stannous iodide (SnI2) [Pmma, orthorhombic] was studied in HSE, where its computed minimum direct energy gap equals 2.02 eV. In the lab, SnI2 (layered 2H-PbI2 type (1T) monolayer, P-3m1) shows a band gap of 2.9 eV (monolayer, film, scanning tunnelling spectroscopy).
3R-ZrCl2 [R3m] was studied in rev-vdW-DF2, where its magnetic moment equals 0.0 Bohr magnetons per atom.
Within r²SCAN, BaAgCu3S3 [Cmcm, orthorhombic] is found to have a volume per atom of 19 Å3/atom.
Within r2SCAN+rVV10, K3Ni2P2 [C2/m, monoclinic] is found to have a magnetic moment of 0.0 Bohr magnetons per atom.
Within r2SCAN+rVV10, Ba3Sc2O5Cl2 [I4/mmm, tetragonal] is found to have a volume per atom of 18 Å3/atom.
BiInSe2S [R3m, rhombohedral] was studied in r2SCAN+rVV10, where its volume per atom equals 26 Å3/atom.
PbSeF6 [R-3] was studied in r²SCAN, where its volume per atom equals 13 Å3/atom.
Within r²SCAN, Ta2WH2 [Imm2, orthorhombic] is found to have a theoretical density of 16.05 g/cm³, an atomization energy per atom of 5.81 eV/atom and a DOS at the Fermi level of 0.244 per eV per atom.